First-principles data

1. Ca3PbSe4 in Pmmm, (102) surface: r2SCAN+rVV10 surface energy γ 0.5 J m⁻²
2. trigonal Gd$_{2}$SiI$_{2}$ in #164: r²SCAN enthalpy of formation -1.3 eV/atom
3. sodalite-type C4A3: r²SCAN shear modulus μ 35 GPa, modulus of elasticity 95 GPa
4. rhombohedral PtAu$_{3}$ in #166: r²SCAN mean atomic volume 17 Å³ per atom
5. eta-Ti$_{3}$Cu$_{3}$O: r²SCAN crystal density 6.68 g/cm^3, energy relative to competing phases 4 meV atom⁻¹, atomisation energy per atom 4.99 eV/atom, D(E$_{F}$) 0.59 per eV per atom
6. orthorhombic Mg$_{2}$CoGa$_{3}$ in #63: r²SCAN (remark: the magnetic order is undecided) net spin moment 0.0 μ_B/atom
7. orthorhombic Ta$_{2}$NbC$_{3}$ in #71: Ziman's formula (on r2SCAN's electron-phonon coupling, with PBEsol's spin-orbit correction) r2SCAN phonon-limited temperature coefficient of resistivity α at room temperature with any correction for spin-orbit coupling 0.392 % per K
8. CaScAlSiO6 in P21/c: Boltzmann equation in the hybrid HSE06 relative coherence contribution to the lattice thermal conductivity at room temperature (BTE, HSE06) 14.61 %, κ$_{ph}$ anisotropy ratio (max/min, 300 K, HSE06-BTE) 1.57, HSE06 Boltzmann-transport lattice thermal conductivity κ$_{l}$ along the poorest-conducting direction at room temperature 4.08 W/m-K, HSE06 average phonon linewidth-to-frequency ratio at room temperature 1.7 %, orientationally averaged κ$_{ph}$ at room temperature from the BTE with HSE06 force constants 4.93 W/m-K
9. La3Al2O7 in I4/mmm, (001) surface: r²SCAN surface energy γ 0.9 J m⁻²
10. tetragonal CaCd$_{4}$Te$_{5}$ in #119: r2SCAN+rVV10 lattice thermal conductivity κ$_{a}$ at room temperature from r2SCAN BTE calculations 1.96 W/m-K, r2SCAN lattice thermal conductivity κ$_{L}$ in the b direction at room temperature from the phonon Boltzmann equation 1.96 W/m-K, κ$_{L}$,c(300 K) from DFT (r2SCAN) + phonon BTE 0.74 W/m-K, r2SCAN BTE mean free path Λ$_{50}$ at 50% thermal conductivity accumulation at room temperature 14.0 nm, isotopically pure average lattice thermal conductivity at room temperature (r2SCAN, BTE) 1.56 W/m-K, fractional four-phonon contribution to the inverse lifetime of heat-carrying phonons at room temperature from Boltzmann transport theory at the r2SCAN level 25.2 %
11. rhombohedral Cd$_{3}$In$_{2}$Se$_{6}$ in #146: r2SCAN+rVV10 enthalpy of formation -0.7 eV/atom
12. tetragonal Ba$_{3}$SiO$_{5}$ (tribarium silicate) in #140: r²SCAN electronic part of the relative permittivity at the r²SCAN level 3.55
13. Al2BiP in I-42d: r2SCAN+rVV10 crystal density 4.81 g/cm^3, energy relative to competing phases 66 meV atom⁻¹, atomisation energy per atom 3.69 eV/atom
14. trigonal Ni$_{4}$B$_{2}$S$_{6}$O$_{25}$ in #147: r2SCAN+U (remark: the magnetic order is undecided) maximum atomic magnetic moment μ$_{max}$ 1.74 μB, magnetization 0.23 T, magnetic energy difference ΔE = E$_{other}$ − E$_{FM}$ (lowest-energy other order) 0.0 meV per magnetic atom
15. monoclinic B$_{4}$C (tetraboron carbide) in #8, (201) surface: r²SCAN (remark: may be polar) surface energy γ 3.6 J m⁻²
16. Ba2NiWO6 in Fm-3m: HSE (remark: without LO-TO splitting) top zone-centre optical mode 833 1/cm; vs observed: highest zone-centre phonon 816 cm⁻¹ (powder, Raman)